First-principles data

Formula; Space group; System; experiment; Functional; Volume [Å³/atom]
tetradymite Bi2STe2; -; -; volume 32.29 Å³/atom (diffraction); vdW-DF2; 36.2
Ag2S3SeSnZn; P1; -; -; DFT-HSE06; 24.1
O5SiW; C2/c; -; -; DFT-PBEsol; 12.8
PbB2S3F2; P31m; -; -; DFT (LDA); 15.6
LaLuNb2O8; Cm; -; -; DFT-r2SCAN; 13.4
AlCTi2 MAX phase; P63/mmc; -; -; PET-OMat-S (machine-learned potential); 14.0
AsK2Mg2Sb; P4mm; -; -; DFT-r2SCAN; 29.3
Au2GeLa2Mg2Si3; C2; -; -; r2SCAN+SOC; 20.2
LuNb2O8Y; C2; -; -; DFT-PBEsol; 11.9
Al3Pt; Pm-3m; -; -; MS-B86bl; 15.0
Ti2Ru; P-3m1; -; -; SCAN; 15.1
Cu2Sb-type manganese aluminum germanide; -; -; volume 15.15 Å³/atom (diffraction); r2SCAN+rVV10; 14.7
Al2Ga2PSb3; Cm; -; -; DFT-HSE06; 26.7
SeTe2; R3m; -3% biaxial strain parallel to (0001); -; rev-vdW-DF2; 29.7
In2Ga2N3As; P3m1; -; -; DFT-r2SCAN; 16.1
Co3NiRh2; C2/m; -; -; DFT-r2SCAN; 12.0
3R-WS2; R3m; -; volume 17.74 Å³/atom (diffraction); rev-vdW-DF2; 18.0
MnRu2Ta; P4/mmm; -; -; MACE-MPA-0 (machine-learned potential); 14.8
V2Cu3Zn; P4/mmm; -; -; PET-OMAD-S (machine-learned potential); 12.1
BiKO6Y2; R3; at 8 GPa; -; SevenNet-0 (machine-learned potential); 14.9
Ag4CaPd; F-43m; -; -; DFT-HSE06; 19.7
Ga2BP3; P3m1; +1.2% uniaxial strain along [0001]; -; DFT-PBEsol; 17.3
GeHgSr2; Fm-3m; -; -; SOGGA11-X; 30.5
As4BeHgSn2; I-4; -; -; DFT-PBEsol; 24.8